Formula  Space group  System  Method  Result  expt.
Ag3Au2In3  Pmm2  under uniaxial strain of -1.5% in the [100] direction  DFT (PBEsol)  unit cell dimension a 3.098 Å; b 9.448 Å; c 5.097 Å; calculated density 11.82 g cm⁻³; average nearest-neighbor distance ⟨dNN⟩ 2.889 Å; smallest first-neighbour distance of indium 2.871 Å  -
Mo2SSe3  P3m1  under uniaxial strain of +2.4% in the [0001] direction  PBE+D3(BJ)  unit cell dimension a 3.239 Å; c 25.69 Å; calculated density 6.559 g cm⁻³; average nearest-neighbor distance ⟨dNN⟩ 2.487 Å; smallest first-neighbour distance of selenium 2.520 Å; longest Se bond length in the first coordination shell 2.530 Å  -
FeMnNiPt  Pmmm  ε_biax = +1% in the (001) plane  DFT (PBE)  unit cell dimension a 3.695 Å; b 3.816 Å; c 3.744 Å; calculated density 11.47 g cm⁻³; average nearest-neighbor distance ⟨dNN⟩ 2.630 Å; smallest first-neighbour distance of nickel 2.630 Å  -
NbTa  P4/nmm  -  DFT (PBE)  unit cell dimension a 3.313 Å; c 13.26 Å; calculated density 12.50 g cm⁻³; average nearest-neighbor distance ⟨dNN⟩ 2.866 Å; smallest first-neighbour distance of tantalum 2.869 Å; longest Ta bond length in the first coordination shell 2.876 Å  -
CN3Ti4  P4/mmm  under uniaxial strain of +1% in the [001] direction  DFT (PBE)  unit cell dimension a 3.012 Å; c 8.631 Å; calculated density 5.205 g cm⁻³; average nearest-neighbor distance ⟨dNN⟩ 2.130 Å; smallest first-neighbour distance of nitrogen 2.130 Å; longest N bond length in the first coordination shell 2.182 Å  -
LiZnPS4 (lithium zinc thiophosphate)  I-4  external pressure of 0.5 GPa  DFT (PBE)  unit cell dimension a 5.780 Å; c 9.057 Å; calculated density 2.541 g cm⁻³; average nearest-neighbor distance ⟨dNN⟩ 2.159 Å  LiZnPS4 (I-4) at ambient pressure: a = 5.738, c = 8.914 Å (diffraction)
AlB2N2P  P-6m2  external pressure of 1 GPa  PBE+D3(BJ)  unit cell dimension a 2.986 Å; calculated density 2.389 g cm⁻³; average nearest-neighbor distance ⟨dNN⟩ 1.724 Å; smallest first-neighbour distance of nitrogen 1.724 Å; longest N bond length in the first coordination shell 1.724 Å  -
CaMnSb2  P4/nmm  -  DFT (PBE)  unit cell dimension a 4.334 Å; c 10.85 Å  -
AgAuO4V2  Ama2  -  PBE+U  unit cell dimension a 24.95 Å; b 5.338 Å; c 3.122 Å  -
Mo5N8W3  P3m1  under uniaxial strain of +2.4% in the [0001] direction  r2SCAN meta-GGA  unit cell dimension a 2.835 Å; c 23.52 Å; calculated density 11.60 g cm⁻³; average nearest-neighbor distance ⟨dNN⟩ 2.165 Å; smallest first-neighbour distance of nitrogen 2.130 Å; longest N bond length in the first coordination shell 2.294 Å  -
AlInN3Y  P3m1  ε_biax = -1% in the (0001) plane  DFT (PBEsol)  unit cell dimension a 3.199 Å; c 7.820 Å; calculated density 6.535 g cm⁻³; average nearest-neighbor distance ⟨dNN⟩ 2.222 Å; smallest first-neighbour distance of aluminum 2.138 Å; longest Al bond length in the first coordination shell 2.165 Å  -
Ca2TiGeN4  I-4  -3% biaxial strain in the (001) plane  DFT (PBEsol)  unit cell dimension a 5.212 Å; c 8.161 Å; calculated density 3.845 g cm⁻³; average nearest-neighbor distance ⟨dNN⟩ 2.000 Å; smallest first-neighbour distance of titanium 1.909 Å; longest Ti bond length in the first coordination shell 1.909 Å  -
GaInSe2  P63mc  -  PBE+D3(BJ)  unit cell dimension a 3.890 Å; c 16.38 Å; calculated density 5.298 g cm⁻³; average nearest-neighbor distance ⟨dNN⟩ 2.569 Å  -
B4Ni4Tb  P42/n  -  DFT (PBE)  unit cell dimension a 7.081 Å; c 3.779 Å  -
O8TiZr3  I-42m  ε_biax = +2% in the (110) plane  DFT (PBEsol)  unit cell dimension a 5.012 Å; c 10.59 Å; calculated density 5.618 g cm⁻³; average nearest-neighbor distance ⟨dNN⟩ 1.975 Å; smallest first-neighbour distance of oxygen 1.838 Å; longest O bond length in the first coordination shell 2.263 Å  -
Ca4Mg7Zn  Amm2  ε_biax = +1% in the (001) plane  DFT (PBEsol)  unit cell dimension a 9.806 Å; b 6.219 Å; c 10.52 Å; calculated density 2.049 g cm⁻³; average nearest-neighbor distance ⟨dNN⟩ 3.142 Å; smallest first-neighbour distance of zinc 2.934 Å  -
SnSi3Ge4  R3m  -0.75% biaxial strain in the (0001) plane  DFT (PBE)  unit cell dimension a 4.032 Å; c 40.08 Å; calculated density 4.358 g cm⁻³; average nearest-neighbor distance ⟨dNN⟩ 2.443 Å; smallest first-neighbour distance of tin 2.568 Å; longest Sn bond length in the first coordination shell 2.675 Å  -
IrNi3Si4  Pm  -  DFT (PBEsol)  unit cell dimension a 5.186 Å; b 3.356 Å; c 5.745 Å; calculated density 7.982 g cm⁻³; average nearest-neighbor distance ⟨dNN⟩ 2.302 Å; lattice angle β of the conventional cell 90.03 °  -
AlF5Ta  Immm  ε_biax = +1.5% in the (001) plane  PBE+D3(BJ)  unit cell dimension a 3.441 Å; b 7.250 Å; c 7.790 Å; calculated density 5.177 g cm⁻³; average nearest-neighbor distance ⟨dNN⟩ 1.841 Å; smallest first-neighbour distance of aluminum 1.720 Å  -
In2YAlN4  P3m1  +2.25% biaxial strain in the (0001) plane  DFT (PBE)  unit cell dimension a 3.607 Å; c 11.08 Å; calculated density 5.343 g cm⁻³; average nearest-neighbor distance ⟨dNN⟩ 2.101 Å; smallest first-neighbour distance of indium 2.184 Å; longest In bond length in the first coordination shell 2.217 Å  -
FeCo3Si2O8  Imma  -  PBE+U  unit cell dimension a 5.812 Å; b 11.56 Å; c 8.504 Å  -
AuCuF2O4  -  isolated sheet  DFT (PBE)  unit cell dimension a 3.980 Å; b 6.678 Å; average nearest-neighbor distance ⟨dNN⟩ 1.633 Å; out-of-plane distance between the outermost atoms 2.048 Å  -
K2Na2O7V2  P63/mmc  -  PBE+U  unit cell dimension a 6.199 Å; c 16.16 Å  -
Au4BiIn  R3  -  DFT (PBEsol)  unit cell dimension a 5.557 Å; c 13.57 Å; calculated density 15.26 g cm⁻³; average nearest-neighbor distance ⟨dNN⟩ 2.860 Å; smallest first-neighbour distance of indium 3.002 Å  -
Hf4AuCu  C2/m  -1% biaxial strain in the (001) plane  DFT (PBE)  unit cell dimension a 11.76 Å; b 3.187 Å; c 6.494 Å; calculated density 13.81 g cm⁻³; average nearest-neighbor distance ⟨dNN⟩ 2.886 Å; smallest first-neighbour distance of copper 2.864 Å  -
O8Sn3W  Pmmm  ε_biax = -0.5% in the (100) plane  DFT (PBEsol)  unit cell dimension a 3.187 Å; b 6.721 Å; c 6.821 Å; calculated density 7.591 g cm⁻³; average nearest-neighbor distance ⟨dNN⟩ 2.032 Å; smallest first-neighbour distance of tungsten 1.939 Å  -
LaSb2 (lanthanum diantimonide)  Cmce  ε_biax = -1.2% in the (001) plane  DFT (PBEsol)  unit cell dimension a 6.247 Å; b 6.131 Å; c 18.32 Å; calculated density 7.240 g cm⁻³; average nearest-neighbor distance ⟨dNN⟩ 3.021 Å; smallest first-neighbour distance of antimony 2.825 Å  LaSb2 (Cmce): a = 6.316, b = 6.197, c = 18.495 Å (powder X-ray diffraction, on the paper's own axes)
Ag2CuBr3  P-3m1  -  DFT (PBEsol)  unit cell dimension a 3.874 Å; c 9.855 Å; calculated density 6.728 g cm⁻³; average nearest-neighbor distance ⟨dNN⟩ 2.742 Å  -
2H-LiNbS2  -  under uniaxial strain of -1.2% in the [11-20] direction  DFT (PBEsol)  unit cell dimension a 3.326 Å; c 12.89 Å; calculated density 4.442 g cm⁻³; average nearest-neighbor distance ⟨dNN⟩ 2.484 Å; smallest first-neighbour distance of sulfur 2.470 Å; longest S bond length in the first coordination shell 2.536 Å  unstrained LiNbS2 (P63/mmc): a = 3.331, c = 12.9 Å
CdCu4S8Sn2Zn  P-42m  -  DFT (PBEsol)  unit cell dimension a 5.448 Å; c 10.82 Å; calculated density 4.785 g cm⁻³; average nearest-neighbor distance ⟨dNN⟩ 2.316 Å  -
HfTi2Ni3Sn3  Imm2  -  DFT (PBE)  unit cell dimension a 4.249 Å; b 12.74 Å; c 6.014 Å; calculated density 8.229 g cm⁻³; average nearest-neighbor distance ⟨dNN⟩ 2.570 Å; smallest first-neighbour distance of nickel 2.553 Å  -
AsCoO3  R3c  ε_biax = +3% in the (0001) plane  DFT (PBEsol)  unit cell dimension a 5.401 Å; c 12.74 Å; calculated density 5.628 g cm⁻³; average nearest-neighbor distance ⟨dNN⟩ 1.931 Å; longest O bond length in the first coordination shell 1.956 Å  -